{"compound": "Ti4Cd2O", "space_group": "C2/m", "method": "r²SCAN", "highest magnetic moment on any atom [μ_B]": 0.58, "saturation magnetisation μ_0M_s [T]": 0.00, "unsigned degree of spin polarisation at EF [%]": 0.00, "energy of the lowest non-ferromagnetic order relative to the ferromagnetic state [meV per magnetic atom]": -6}
{"compound": "Cu₁₆PbB₁₅Se₃₂", "space_group": "I4̄, #82", "method": "r²SCAN", "remark": "the magnetic order is undecided", "highest magnetic moment on any atom [μ_B]": 0.08, "saturation magnetisation μ_0M_s [T]": 0.01, "unsigned degree of spin polarisation at EF [%]": 5}
{"compound": "V₂HfO₆", "space_group": "P4₂/mnm, #136", "method": "r²SCAN+U", "highest magnetic moment on any atom [μ_B]": 0.84, "saturation magnetisation μ_0M_s [T]": 0.24, "energy of the lowest non-ferromagnetic order relative to the ferromagnetic state [meV per magnetic atom]": 11}
{"compound": "Co₅FeGe₃", "space_group": "P6₃/mcm, #193", "method": "r²SCAN", "highest magnetic moment on any atom [μ_B]": 2.84, "saturation magnetisation μ_0M_s [T]": 0.50, "unsigned degree of spin polarisation at EF [%]": 36, "energy of the lowest non-ferromagnetic order relative to the ferromagnetic state [meV per magnetic atom]": -21}
{"compound": "jimboite (manganese orthoborate)", "method": "r²SCAN+U", "remark": "the magnetic order is undecided", "highest magnetic moment on any atom [μ_B]": 4.25, "saturation magnetisation μ_0M_s [T]": 0.00, "energy of the lowest non-ferromagnetic order relative to the ferromagnetic state [meV per magnetic atom]": -21}
{"compound": "GdCo3B2", "space_group": "P6/mmm", "method": "r²SCAN", "remark": "the magnetic order is undecided", "highest magnetic moment on any atom [μ_B]": 7.05, "saturation magnetisation μ_0M_s [T]": 0.00, "unsigned degree of spin polarisation at EF [%]": 0.00, "measured": "saturation moment per atom 1.15 μB"}
{"compound": "LaMn2Si2", "space_group": "I4/mmm", "method": "r²SCAN", "highest magnetic moment on any atom [μ_B]": 3.53, "saturation magnetisation μ_0M_s [T]": 0.00, "unsigned degree of spin polarisation at EF [%]": 0.00, "energy of the lowest non-ferromagnetic order relative to the ferromagnetic state [meV per magnetic atom]": -127, "measured": "ordered moment 2.4 μB (for Mn, 2 K, neutron diffraction), net moment 0.688 μB/atom (give or take 0.08, the ferromagnetic component of a canted order, at 3 K, by neutron diffraction, on a powder)"}
{"compound": "Bi8CuIn3Nb4O28", "space_group": "P1", "method": "r²SCAN", "remark": "the magnetic order is undecided", "highest magnetic moment on any atom [μ_B]": 1.05, "saturation magnetisation μ_0M_s [T]": 0.04, "energy of the lowest non-ferromagnetic order relative to the ferromagnetic state [meV per magnetic atom]": 0.0}
{"compound": "Mn₂LuGe₂", "space_group": "I4/mmm, #139", "method": "r²SCAN", "highest magnetic moment on any atom [μ_B]": 3.37, "saturation magnetisation μ_0M_s [T]": 0.00, "unsigned degree of spin polarisation at EF [%]": 0.00, "energy of the lowest non-ferromagnetic order relative to the ferromagnetic state [meV per magnetic atom]": -35, "measured": "ordered moment 2.32 μB (polycrystal, for Mn, 2 K, neutron powder diffraction)"}
{"compound": "Mn₁₅Ca₈KSb₁₆", "space_group": "Cm, #8", "method": "r²SCAN+rVV10", "remark": "the magnetic order is undecided", "highest magnetic moment on any atom [μ_B]": 4.33, "saturation magnetisation μ_0M_s [T]": 0.06, "unsigned degree of spin polarisation at EF [%]": 23, "energy of the lowest non-ferromagnetic order relative to the ferromagnetic state [meV per magnetic atom]": -198}
{"compound": "Rh₅VMg₂B₂", "space_group": "P4/mbm, #127", "method": "r²SCAN+rVV10", "remark": "the magnetic order is undecided", "highest magnetic moment on any atom [μ_B]": 0.62, "saturation magnetisation μ_0M_s [T]": 0.00, "unsigned degree of spin polarisation at EF [%]": 0.00, "energy of the lowest non-ferromagnetic order relative to the ferromagnetic state [meV per magnetic atom]": -2}
{"compound": "BaYCuFeO5", "space_group": "P4mm", "method": "r²SCAN", "highest magnetic moment on any atom [μ_B]": 3.56, "saturation magnetisation μ_0M_s [T]": 0.00, "energy of the lowest non-ferromagnetic order relative to the ferromagnetic state [meV per magnetic atom]": -153}